Calculated properties

AIREBO (force field) gives diamond (C) (+1% isotropic strain within the (110) plane) a volume of 6 Å³/atom. As measured, unstrained C (Fd-3m) has a volume of 5.67 Å³/atom (diffraction).

CHGNet 0.3.0 (machine-learned potential) gives altaite (PbTe) (uniaxially strained by -1.2% along [001]) an energy relative to the unstrained cell of 0.187 meV/atom and a uniaxial stress, positive in tension of -0.134 GPa.

MACE-MPA-0 (machine-learned potential) predicts that AgGaO2 (P3m1) has a lowest optical phonon at the zone centre (negative if imaginary) of 14.02 cm⁻¹.

DFT (PBEsol) gives Al2AgCo (#123) (-3.6% isotropic strain within the (001) plane) a lattice constant a of 2.752 Å, a lattice constant c of 7.079 Å, a density of 6.839 g/cm³, a mean distance to the nearest neighbour of 2.510 Å, a shortest distance from Ag to its first shell of neighbours of 2.752 Å and a longest distance from Ag to its first shell of neighbours of 2.852 Å.

r²SCAN+rVV10 gives marcasite-type RuAs2 (Pnnm) a bulk modulus of 168 GPa.

RPBE predicts that ordered Zr0.5Ti0.5Si (#47) has a density of states within about 0.2 eV of the Fermi level of 0.538 states/eV per atom and a mean Fermi velocity of 4.117 10⁵ m/s.

vdW-DF2 predicts that TiPtTe4 (P2/m) has a calculated band gap of 0.0 eV.

DFT (PBE) predicts that GaSc3Si (#221) has a density of 3.153 g/cm³, a mean distance to the nearest neighbour of 2.689 Å, a lattice constant a of 4.967 Å and a mean distance from the Si site to its 6 nearest neighbours of 2.483 Å.

DFT-LDA predicts that PbSnGe2 (#115) has a density of states within about 0.2 eV of the Fermi level of 0.119 states/eV per atom.

MACE-MPA-0 (machine-learned potential) predicts that PbHfSr2O6 (#225) has a bulk modulus of 144 GPa.

DFT (PBEsol) gives Y2PCl3 (#123) ((100) in-plane biaxial strain of +1.5%, no out-of-plane cell relaxation) (remark: doubtful) a density of states within about 0.2 eV of the Fermi level of 0.243 states/eV per atom.

DFT (PBE) predicts that Y2La4O9 (#12) (+1.6% isotropic strain within the (001) plane) has a lattice constant a of 14.12 Å, a lattice constant b of 3.927 Å, a lattice constant c of 8.870 Å, a density of 6.108 g/cm³, a mean distance to the nearest neighbour of 2.318 Å and a shortest distance from La to its first shell of neighbours of 2.356 Å.

DFT (PBEsol) predicts that TiSiC2 (#156) (P3m1 chemical order, 12% hetero-pairs) (remark: doubtful: it includes the strain energy of another functional's geometry) has an energy relative to the P63mc order of -80.54 meV/atom.

PET-OMat-S (machine-learned potential) gives AuAgCs2Cl6 (#225) an energy of formation of -1.2 eV/atom.

DFT (PBEsol) predicts that PbCu2GeS4 (#82) (remark: doubtful) has a static permittivity of 15.

DFT-LDA gives Pt3Au5 (P4mm) a density of states within about 0.2 eV of the Fermi level of 0.655 states/eV per atom.